Simulation summary

r2SCAN predicts that a MnFe2P3(010) slab in No. 62 has a surface energy γ of 1.64 J m-2. r2SCAN predicts that Zn4MoN4 in Pmn21 has a volume per atom of 13.1 Å³ per atom. r2SCAN gives Sr2MgWO6 in I4/m a theoretical density of 6.44 g/cm^3, an energy relative to competing phases of -55 meV atom⁻¹ and an energy of cohesion of 6.05 eV per atom. r2SCAN predicts that Mo9Mn3C4 in No. 194 has a magnetization M of 0.00 μB per atom. r2SCAN predicts that K2ReCl2F4 in No. 2 has a maximum local moment m_max of 1.41 μ_B, a saturation magnetization of 0.00 T and an energy gain of the FM state over the most stable alternative spin configuration of -1 meV per magnetic atom. r2SCAN predicts that Be3In2O4 in Cmm2 has an E_f of -2.27 eV per atom. diffusion Monte Carlo on cohesion (with LDA's fixed nodes) predicts that Li2C2 in No. 71 has an E_coh (DMC) of 4.73 eV per atom. r2SCAN predicts that LuZrO3F in No. 4 has a B0 of 161 GPa. r2SCAN predicts that Li4HgNiO3 in No. 123 has an elastic shear modulus of 41 GPa and a Young's modulus of 108 GPa. r2SCAN predicts that InTi3N3 in P4/nmm has a volume per atom of 12.1 Å³ per atom. r²SCAN+rVV10 predicts that Cu2SiO3(SeO3) in C2 has a volume per atom of 11.9 Å³ per atom. r²SCAN+U predicts that CoPdZrO6 in No. 29 (remark: the magnetic order is undecided) has a maximum local moment m_max of 0.41 μ_B. r²SCAN+rVV10 gives Sn3NbTe5 in No. 38 (remark: the magnetic order is undecided) a magnetization M of 0.09 μB per atom. r2SCAN gives CrSi in No. 63 a volume per atom of 13.1 Å³ per atom. When CrSi (P213) is measured, the volume is 12.33 Å³/atom (diffraction). r²SCAN+rVV10 predicts that a CrSCl(100) slab in No. 88 has a surface energy γ of 0.69 J m-2. r²SCAN+rVV10 predicts that RuWO5 in No. 2 has an E_f of -1.79 eV per atom.